Calculated properties

With GGA-PBE, we obtain for cubic BaTiO3 [Pm-3m] (+1.2% biaxial strain in the (001) plane) (remark: doubtful) a direction-averaged hole mass m_h (harmonic mean) of 1.162 mₑ.

Calculations on tungsten disulfide [#194] with GFN1-xTB (tight binding) yield a direction-averaged hole mass m_h (harmonic mean) of 0.640 mₑ. Measurements on WS2 (single-layer 2H, P63/mmc) find a hole mass of 0.45 m_e (monolayer, doped, 85 K, ARPES).

Calculations on LaScO3 [P3m1] with r²SCAN yield a direction-averaged hole mass m_h (harmonic mean) of 2.024 mₑ.

Calculations on CdCl2-type nickel(II) chloride [#166] with LDA (VWN)+U (remark: doubtful) yield a direction-averaged hole mass m_h (harmonic mean) of 1.337 mₑ.

With LAK, we obtain for AlGaPAs [Pmc21] (+1.2% shear strain between [001] and [010]) a direction-averaged hole mass m_h (harmonic mean) of 0.331 mₑ.

With GGA-PBEsol, we obtain for ZnCdTe2 [#156] a direction-averaged hole mass m_h (harmonic mean) of 0.181 mₑ.

Calculations on SnPb5S4Se2 [#1] with r²SCAN (remark: doubtful: the gap is so narrow that the bands may be inverted) yield a direction-averaged hole mass m_h (harmonic mean) of 0.110 mₑ.

Calculations on Ga5P2AsSb2 [#8] with GGA-PBEsol yield a direction-averaged hole mass m_h (harmonic mean) of 0.075 mₑ.

Calculations on CSi2O6 [C2] with LDA yield a direction-averaged hole mass m_h (harmonic mean) of 2.721 mₑ.

Calculations on LuCsS2O8 [#12] (+1.5% equibiaxial strain in (100), other strain components zero) with r²SCAN (remark: doubtful) yield a direction-averaged hole mass m_h (harmonic mean) of 4.118 mₑ.

Calculations on HfZrSn2S8 [C2/m] (+0.5% uniaxial strain along [010]) with GGA-PBE (remark: doubtful) yield a direction-averaged hole mass m_h (harmonic mean) of 0.385 mₑ.

With GGA-PBEsol, we obtain for SnSi4C5 [P3m1] (+3% uniaxial strain along [1-100], other dimensions held) a direction-averaged hole mass m_h (harmonic mean) of 0.591 mₑ, an energy relative to the unstrained structure of 12.55 meV per atom and an axial stress under uniaxial loading (tensile positive) of 11.74 GPa.